Computed values

crystal  symmetry  case  method  remark  result  observed
hexagonal BaZn(BO3)F  P-6, no. 174  -  r²SCAN  -  volume 13.6 Å³ per atom  volume = 13.59 Å³/atom (diffraction)
hexagonal Ti2GeN  P6_3/mmc, no. 194  (0001) facet, top layer Ge, then Ti  r²SCAN  -  electron work function 5.48 eV  -
hexagonal Ca10V3O12(PO4)3F2  P-6, no. 174  (0001) facet, top layer a half layer of Ca, then 3 O, from the bulk band edges  HSE  -  ionization energy 7.06 eV  -
cubic Al3TiN4  Pm-3m, no. 221  dilute Co solute  r²SCAN  it replaces Al  ΔH_sol at saturation -1.24 eV; ΔV on adding the solute 1.7 Å³ per solute atom; impurity magnetic moment 1.9 μB  -
trigonal Mg3Nb6O11  P-3m1, no. 164  Mg vacancy (V_Mg) diffusion, ion charge: 2, path: the easiest  HSE06 on a learned potential's paths  -  E_mig 1.18 eV  -
orthorhombic MgZnO2  Pna2_1, no. 33  (110) facet, top layer ZnO, then ZnO and, on the other side, top layer ZnO, then MgO  r²SCAN  -  mean surface excess energy per unit area 1.31 J m-2; filled surface-state position with respect to the VB maximum 0.33 eV; mean tensile surface stress τ (in-plane average) -0.8 N/m  -
orthorhombic Li2CdSiS4  Pmn2_1, no. 31  Si-site vacancy, at the chemical potential limit most favorable to the defect  r2SCAN with HSE06 band edges  further charges may be stable  defect formation energy at mid-gap 2.25 eV  -
PbFCl-type NdSF  -  Gd at the Nd position  r2SCAN with HSE06 band edges  Its formation energy is below zero at every Fermi level, so either the crystal takes up this defect in bulk, or a competing phase that would limit it isn't listed, or that is only the error of Gd's chemical potential  number of unpaired electrons outside 4f shells in charge state +1 1; number of unpaired electrons outside 4f shells in charge state 0 0.00  -
monoclinic Sc2Cr4Al3C3  C2/c, no. 15  (20-1) facet, top layer C, then Cr, Cr, C and Sc and, on the other side, top layer Cr, then Cr, C and Sc  r²SCAN  -  mean surface excess energy per unit area 2.36 J m-2; mean tensile surface stress τ (in-plane average) 0.7 N/m  -
minium (red lead)  -  (110) facet, top layer Pb, then O, from the bulk band edges  HSE  -  ionization energy 5.34 eV  -
rutile GeO2  P42/mnm  vacancy of O next to a vacancy of O  r²SCAN  -  metastable E(3+/2+) - E_VBM -0.34 eV  -
monoclinic Ga2Si2O7  P2_1/c, no. 14  (001) facet, top layer a half layer of O, then GaO, from the bulk band edges  r²SCAN  -  EA 4.63 eV  -
tetragonal Zn2OS  I-42d, no. 122  S-site vacancy, at the chemical potential limit most favorable to the defect  r2SCAN with HSE06 band edges  further charges may be stable  defect formation energy at mid-gap 0.46 eV  -
monoclinic Sb2F7  P2_1/m, no. 11  (011) facet, top layer 2 F, then F, from the bulk band edges  r2SCAN+rVV10  -  EA 4.13 eV  -
tetragonal MgP2  P4_32_12, no. 96  P-site vacancy, 8b site (0.02, 0.02, 0.63)  r2SCAN with HSE06 band edges  -  ZPL for capture of a valence-band hole (initial charge state 0) 1.13 eV; d_FC (hole capture, initial charge state 0) 0.64 eV; average vibrational quantum for hole capture by a center of charge 0 19 meV; S (Huang–Rhys, lower bound) for h⁺ capture at q = 0 33.0; ΔE_b (classical, nonradiative hole capture, q = 0) 0.10 eV; peak photon energy emitted if hole capture by the 0 charge state is radiative 0.50 eV  -
rhombohedral lanthanum gallate  -  Ni at the Ga position  r2SCAN with HSE06 band edges  further charges may be stable  E(-/3-) - E_VBM 5.24 eV; E_CBM - E(-/3-) 0.23 eV  -